DFT results

With r²SCAN, we obtain for a (100) thin film of V2MoAu (around 9 Å in thickness, indices relative to the ordered structure's axes) (remark: doubtful: the cells may be in different spin or electronic states, so their differences needn't come from the stated change) a density of states within about 0.2 eV of the Fermi level of 0.874 states/eV per atom.

With LDA, we obtain for a (11-20)-oriented surface of CdIn4Sb4S in R3m (d_slab = 6.8 Å) (remark: doubtful: it includes the strain energy of another functional's geometry) a surface energy of 0.49 J/m².

Calculations on a (001)-oriented surface of CaCuO2 in Cmcm (d_slab = 7.7 Å) with r²SCAN yield an ionization potential of 4.27 eV.

With rev-vdW-DF2, we obtain for orthorhombic WTe2 a theoretical band gap of 0.00 eV. As measured, WTe2 (6-layer polytype, Pmn21) has a band gap of 0.03 eV (film, doped, 2 layers, 10 K, ARPES).

With rev-vdW-DF2, we obtain for a (001)-oriented surface of NiCu3 in Pmmn (d_slab = 17.2 Å) (remark: doubtful: it includes the strain energy of another functional's geometry) a surface energy of 1.73 J/m².

Calculations on Cr4Cu2CN in Pmm2 with GGA-PBEsol yield a net magnetic moment of 0.01 μB per atom.

Calculations on YZrGe in I4/mmm with GGA-PBEsol yield a density of states within about 0.2 eV of the Fermi level of 1.095 states/eV per atom, a shear modulus (Hill average) of 46.16 GPa, a Young's modulus (Hill average) of 118.7 GPa, an elastic constant C11 of 124.3 GPa, an elastic constant C12 of 91.17 GPa and an elastic constant C13 of 53.95 GPa.

Calculations on HfVSe3Te in Cm with GGA-PBEsol yield a density of states within about 0.2 eV of the Fermi level of 0.563 states/eV per atom, a spin polarisation near the Fermi level of 73.42 % and a largest spin moment on one atom of 1.734 μB.

Calculations on Ni2AuSn in I4/mmm with HSE yield a theoretical band gap of 0.00 eV.

With r²SCAN, we obtain for Hf3Zr3CN5 in Pmm2 a density of states within about 0.4 eV of the Fermi level of 0.263 states/eV per atom.

With WC, we obtain for the neutral nitrogen interstitial in CaPdIn in P31m (supercell of 27 atoms) a density of states within about 0.4 eV of the Fermi level of 0.452 states/eV per atom.

Calculations on a neutral missing barium atom (next to 3 Rh) in Ba8Rh3Ag in R-3m (24-site supercell, all Δμ = 0 relative to the elemental phases) with PET-OMat-S (machine-learned potential) yield a formation energy of 2.40 eV.

With LDA, we obtain for a 2D slab of Te2As2S in R-3m (2 layers thick) (remark: doubtful) a hole mass (harmonic mean over directions) of 0.251 m_e.

With LDA, we obtain for the (010) surface of Sc2Ge2Se5 in Cm (10.9 Å film) an ionization potential of 5.30 eV.

Calculations on a (100)-oriented surface of CdSn4Se5 in I4/m (d_slab = 18.6 Å) with sX-LDA (remark: doubtful: the cells may differ in a second way, such as a distortion that only some of them made, so their differences needn't come from the stated change) yield a theoretical smallest direct gap of 1.127 eV.

With LDA, we obtain for a sheet of YInI6 in C2 (1 layer) a theoretical band gap of 1.69 eV.

With r²SCAN, we obtain for a (11-20)-oriented surface of AgIn3 in P-6m2 (d_slab = 4.8 Å) a mean distance to the nearest neighbour of 2.889 Å, a distance between the film's outermost nuclei of 3.427 Å and a shortest distance between two atoms of 2.743 Å.

Calculations on a (010)-oriented surface of Sr2Cu in C2/m (d_slab = 6.4 Å) with vdW-DF3-opt2 yield a theoretical band gap of 0.00 eV.

Calculations on a (100)-oriented surface of CuInTe2 in Pmn21 (d_slab = 4.4 Å) with HISS+SOC yield an ionization potential of 5.49 eV.

With MACE-MPA-0+D3(BJ) (machine-learned potential), we obtain for Mg2GeSiAs4 in I-4 a volume of 23.9 Å³ per atom.

Calculations on the (110) surface of TiNbV in P4/nmm (6.7 Å film) with r2SCAN+rVV10 yield a work function of 4.69 eV.

Calculations on Sc substituting for Zr (8-fold site) in Zr5Ge4 in P63/mcm (1 in 20) with GGA-PBEsol yield a density of states within about 0.4 eV of the Fermi level of 0.572 states/eV per atom.

With r2SCAN+rVV10, we obtain for a neutral tantalum antisite on the tungsten site in TaWS4 in R3m (24-site supercell, all Δμ = 0 relative to the elemental phases) (remark: doubtful: it includes the strain energy of another functional's geometry) a formation energy of -0.91 eV.

Calculations on InB3N4 in P3m1 with GGA-PBEsol yield a volume of 7.9 Å³ per atom.